Computed values

Compound, Symmetry, System, Functional, Remark, Result, experiment
In3GaBi4, Cm, on the lattice of In3GaSb4, PW91, doubtful, DOS near EF (about ±0.2 eV) 0.066 states/eV per atom, -
gallium telluride, -, "sheet, in-plane εxx = εyy = +2%", HSE06@PBE, -, electron affinity χ 3.64 eV, -
cubic cesium lead bromide, Pm3̄m, -, HSE06@PBE, -, computed band gap 2.26 eV, -
Ni₂InSb₃O₈, Ama2, -, DFT-r2SCAN, -, largest single-site spin moment (m_max) 1.670 Bohr magnetons, -
AlBNP, P3m1, -3% biaxial strain in the (0001) plane, DFT-PBEsol, -, min. optical phonon freq. at Γ (imag. as negative) 179.7 cm-1, -
NbMo, Pm3̄m, -, DFT-PBE, -, cell volume per atom 16.9 Å³/atom, -
wurtzite indium antimonide, P6₃mc, +0.5% equibiaxial strain in (112̄0), revPBE+D3(BJ), -, strain energy per atom 0.333 meV atom⁻¹; average of the two in-plane principal stresses (tension taken as positive) 0.384 GPa, -
B1 indium nitride, -, -, DFT-PBEsol, -, modulus of rigidity (Hill average) 104.8 GPa; polycrystalline Young's modulus (Hill) 263.2 GPa; elastic stiffness constant C11 286.8 GPa; elastic stiffness constant C12 126.0 GPa; elastic stiffness constant C44 125.1 GPa; DOS near EF (about ±0.2 eV) 0.009 states/eV per atom, -
AuNiSn₂, P6̄m2, -3.6% equibiaxial strain in (0001), AM05, -, DOS near EF (about ±0.2 eV) 0.355 states/eV per atom; strain energy per atom 25.27 meV atom⁻¹; average of the two in-plane principal stresses (tension taken as positive) -5.622 GPa, -
β-germanium nitride, P6₃/m, +2.4% equibiaxial strain in (0001), HSE06@PBE, -, computed band gap 2.81 eV, -
B2 NiAl, Pm-3m, +2% uniaxial strain along [110], PET-OMat-S (machine-learned potential), -, "strain energy per atom 2.891 meV atom⁻¹; uniaxial stress (+ tensile, − compressive) 3.857 GPa", -
MgAl, R3̄m, -, EAM (force field), -, cell volume per atom 19.2 Å³/atom, -
HfSiC2, P63mc, at 6 GPa, HSEsol, -, computed band gap 1.72 eV, -
ordered Ge₀.₅Sn₀.₅O, -, sheet, HSE06@PBE, -, electron affinity χ 2.32 eV, -
TiCu, P-6m2, -0.8% biaxial strain in the (0001) plane, MACE-MPA-0 (machine-learned potential), -, min. optical phonon freq. at Γ (imag. as negative) 114.5 cm-1, -
ordered Hf₀.₅Ti₀.₅O₂, Pmmm, -, PET-OMAD-S (machine-learned potential), -, cell volume per atom 11.4 Å³/atom, -
ordered SnSe₀.₇₅S₀.₂₅, Pm3̄m, -, optB88-vdW, -, modulus of rigidity (Hill average) 29.42 GPa; polycrystalline Young's modulus (Hill) 74.26 GPa; elastic stiffness constant C11 127.6 GPa; elastic stiffness constant C12 14.16 GPa; elastic stiffness constant C44 18.35 GPa; Voigt-Reuss-Hill Poisson ratio ν_VRH 0.262, -
HfTiNb₂O₈, C222, -, DFT-r2SCAN, -, total magnetic moment per atom 0.10 μ_B/atom, -
lithium aluminate, R3m, -, rigid-ion Morse (force field), -, cell volume per atom 8.8 Å³/atom, "LiAlO2 (P41212): volume 10.43 Å³/atom (345 K, diffraction)"
YGaAl₂O₆, R32, "R3-ordered, unlike-pair fraction 75%", DFT-PBE, -, energy difference ΔE with respect to the R3 arrangement having 100% dissimilar-atom pairs 11.60 meV atom⁻¹, -
GeSb₂S₄, R3m, -, PET-MAD-S 1.6 (machine-learned potential), doubtful: it includes the strain energy of another functional's geometry, E_f -0.20 eV per atom, -
PdNiSi₂, Pm, -, DFT-PBEsol, -, DOS near EF (about ±0.4 eV) 0.287 states/eV per atom, -
KAlSTe, Pmm2, -, DFT-PBEsol, -, E_f -0.83 eV per atom, -
GdInN₂, R3̄m, -, DFT-PBE, -, cell length a 3.483 Å; cell parameter along the c axis 16.26 Å; calculated density 8.750 g cm⁻³; average nearest-neighbor distance 2.420 Å; shortest N–neighbor distance in the first coordination shell 2.415 Å; maximum first-shell N–neighbour separation r_max 2.435 Å, -
LiCuZrS₃, Cmcm, -, DFT-PBE, -, cell volume per atom 18.3 Å³/atom, -
BiAs₃Se₂Te₄, Imm2, -, DFT-r2SCAN, -, DOS near EF (about ±0.2 eV) 0.530 states/eV per atom, -
ordered PbS₀.₂Te₀.₈, I4/mmm, -, DFT-PBE, -, average electron effective mass 0.19 m_e, -
distrontium cuprate, Immm, "ε_[010] = -0.75%, uniaxial", DFT-r2SCAN, -, computed band gap 0.00 eV, "unstrained Sr2CuO3 (single-chain cuprate, Immm): band gap 1.5 eV"
WAs, I4₁md, -, rev-vdW-DF2, without LO-TO splitting, highest phonon wavenumber at q = 0 (without LO–TO splitting) 274 cm-1, -
PbSi₃C₄, R3m, -, SCAN, -, DOS near EF (about ±0.2 eV) 0.276 states/eV per atom, -
W2Se3Te, P3m1, +0.5% biaxial strain in the (0001) plane, DFT (LDA), -, computed band gap 0.78 eV, -
lithium bismuthate, R3̄c, under 8 GPa pressure, HSE06+D3(BJ), -, computed band gap 2.05 eV, LiBiO3 (Pccn) at ambient pressure: optical gap 1.8 eV (diffuse reflectance)